Computed values

AlB$_{2}$P$_{3}$ in Cmcm; PW91; computed band gap: 0.48 eV
TiVS$_{4}$ in P$\bar{3}$m1, ε$_{biax}$ = -1.6% in the (0001) plane; PBE+D3(BJ); strain along the (0001) plane normal: 1.129 %
GaPI in P$\bar{3}$m1; rev-vdW-DF2 (remark: doubtful); near-Fermi-level density of states (DOS, window half-width ≈ 0.2 eV): 0.319 states/eV per atom
SrCaRu2O6 in I-42m, +2% uniaxial strain along [100]; DFT-LDA; average volume per atom: 11.3 Å^3/atom
ordered Sc$_{0.5}$Ga$_{0.5}$N in P3m1; DFT (PBE); E$_{form}$: -1.00 eV/atom
6H-SiC in P6$_{3}$mc; non-SCC DFTB (tight binding); energy relative to the R3m phase: -1.79 meV/atom
calcite CaCO$_{3}$; PBE0@PBE; computed E$_{g}$^dir: 8.141 eV
TiO$_{2}$ in Fd$\bar{3}$m; DFT (PBEsol); mean high-frequency relative permittivity: 3.228; directionally averaged long-wavelength refractive index: 1.797; birefringence Δn (n$_{e}$ − n$_{o}$): 0.000; vs experimental value: TiO2 (orthorhombic): refractive index = 2.586 (293 K); TiO2 (rutile, P42/mnm): electronic permittivity = 7.37 (weighted mean over directions), size of the birefringence = 0.287 (at 589 nm)
WV$_{2}$ in Fd$\bar{3}$m, at the lattice parameters of TaV$_{2}$; vdW-DF-cx; computed band gap: 0.00 eV
δ′-NbN in P63/mmc; LAK; near-Fermi-level density of states (DOS, window half-width ≈ 0.2 eV): 0.164 states/eV per atom; avg. Fermi velocity v$_{F}$: 4.259 10⁵ m/s
V$_{3}$As$_{2}$O$_{8}$ in P$\bar{1}$; r2SCAN meta-GGA; net magnetization: 0.00 μ_B/atom
FeF2 in P42/mnm, +2% uniaxial strain along [110]; DFT-LDA (remark: not the ground state); near-Fermi-level density of states (DOS, window half-width ≈ 0.2 eV): 0.554 states/eV per atom; spin polarisation near the Fermi level: -100 %; maximum site-projected spin moment: 3.397 μB; vs experimental value: unstrained FeF2 (rutile, P42/mnm): ordered moment = 4.05 μB (powder, for Fe, neutron diffraction)
In4Ga4SSe7 in P3m1; PBE+D3(BJ); average volume per atom: 26.4 Å^3/atom
TiVO$_{4}$ in I$\bar{4}$m2, ε$_{biax}$ = +1.5% in the (110) plane; DFT (PBEsol); strain along the (110) plane normal: -1.573 %
FeCoPdNi in Pmmm; DFT (PBE); average volume per atom: 12.4 Å^3/atom
NaAu3Se2 in P-3m1; DFT (PBE); computed E$_{g}$^dir: 1.226 eV
ordered Ta$_{0.5}$Nb$_{0.5}$C in P4/mmm; PET-OMat-S (machine-learned potential); Hill-averaged shear modulus G$_{H}$: 166.8 GPa; polycrystalline Young's modulus (Hill): 422.1 GPa; elastic modulus C$_{11}$: 511.4 GPa; elastic modulus C$_{12}$: 247.2 GPa; elastic modulus C$_{13}$: 141.9 GPa; elastic modulus C$_{33}$: 617.6 GPa
Ca$_{2}$AuAs in Fm$\bar{3}$m, ε$_{biax}$ = -3% in the (110) plane; DFT (PBE) (remark: doubtful: the gap is so narrow that the bands may be crossed or inverted); computed E$_{g}$^dir: 0.172 eV
SrCaPCl in Pmmm, at the lattice parameters of SrCaPBr; WC; computed E$_{g}$^dir: 0.153 eV
TaWS$_{4}$ in Cm; PBE+D3(BJ); E$_{form}$: -1.07 eV/atom
MgCdNF in P3m1, P = 1.5 GPa; MACE-MPA-0 (machine-learned potential) (remark: without LO-TO splitting); highest optical phonon frequency at Γ: 545 1/cm
MoSiC$_{2}$ in P6$_{3}$mc, ε$_{biax}$ = +1% in the (0001) plane; DFT (PBE) (remark: without LO-TO splitting); highest optical phonon frequency at Γ: 734 1/cm
InAlSe2Te in Cm, -0.75% uniaxial strain along [100]; PBE+D3(BJ); lattice constant a: 6.776 Å; b-axis lattice constant: 3.882 Å; lattice constant c: 9.642 Å; mass density: 5.596 g/cm³; average nearest-neighbor distance: 2.618 Å; shortest Te–neighbor distance in the first coordination shell: 2.830 Å
CsFe$_{2}$SiAs in I4mm, antiferromagnetic order between adjacent (110) planes; SCAN (remark: doubtful: it includes the strain energy of another functional's geometry); ΔE relative to the FM-initialized calculation: 34.63 meV per Fe atom
ThCr2Si2-type LaPd$_{2}$As$_{2}$, ε$_{biax}$ = -1% in the (001) plane; PET-OMAD-S (machine-learned potential); total energy per atom referenced to zero strain: 1.415 meV/atom; average in-plane normal stress (+ tensile, − compressive): -1.159 GPa
GaHfN$_{2}$F in P$\bar{6}$m2; PET-MAD-S 1.6 (machine-learned potential); lowest zone-centre optic mode frequency (negative when imaginary): 121.8 1/cm
Pb$_{2}$SnZrO$_{6}$ in Fm$\bar{3}$m; r2SCAN meta-GGA; E$_{form}$: -2.13 eV/atom
InAlAsSb in R3m; PBE+D3(BJ); average volume per atom: 29.1 Å^3/atom
MoWSSe$_{3}$ in P3m1, +1.5% [0001] uniaxial strain; rev-vdW-DF2 (remark: doubtful); average electron effective mass: 0.58 mₑ
La$_{2}$LuAlO$_{6}$ in C2/m; MACE-MPA-0+D3(BJ) (machine-learned potential) (remark: without LO-TO splitting); highest optical phonon frequency at Γ: 693 1/cm
BaZnSeTe in R3m; DFT (PBE); E$_{form}$: -1.01 eV/atom
wurtzite GaSb in P6$_{3}$mc, ε$_{biax}$ = +2% in the (10$\bar{1}$0) plane; DFT-LDA; total energy per atom referenced to zero strain: 7.805 meV/atom; average in-plane normal stress (+ tensile, − compressive): 2.208 GPa